PET-OMAD-S (machine-learned potential) run on tetragonal GaV2Ta [P4/mmm, no. 123] (remark: without LO-TO splitting) finished: highest-frequency Γ mode without LO–TO splitting = 263 1/cm
DFT (r2SCAN) run on orthorhombic dicalcium cuprate (Ca2CuO3) [Immm, no. 71] (remark: without LO-TO splitting) finished: highest-frequency Γ mode without LO–TO splitting = 664 1/cm; vs measured: highest zone-centre phonon 670 cm⁻¹ (powder, FTIR transmission)